First-principles data

When Ca1 In1 La1 Li1 (P-43m, #215) is calculated with PBEsol, the cell volume per atom is 28.4 Å^3/atom.
When Hf1 O3 Zn1 (R3c, #161) is calculated with vdW-DF, the cell volume per atom is 12.2 Å^3/atom.
When CaCuZn2Se4 (I-42m) is calculated with r2SCAN, the cell volume per atom is 24.9 Å^3/atom.
When Ag1 In3 Pt1 (P2/m, #10) is calculated with PBEsol, the cell volume per atom is 20.8 Å^3/atom.
When Ge3 La1 Mg4 (P4/mmm, #123) is calculated with HSE06, the cell volume per atom is 22.0 Å^3/atom.
We ran PET-OMat-S (machine-learned potential) on Pb3 S4 Zn1 (P-43m, #215) and found that its cell volume per atom is 31.7 Å^3/atom.
When Al4 As6 Ga3 Sb1 (Imm2, #44) is calculated with PET-MAD-S 1.6 (machine-learned potential), the cell volume per atom is 23.7 Å^3/atom.
We ran revTPSS on L12 Pt3Sn (uniaxial [111] strain of -1%) and found that its cell volume per atom is 16.0 Å^3/atom. In experiments on unstrained Pt3Sn (Pm-3m), the volume is 16.00 Å³/atom (diffraction).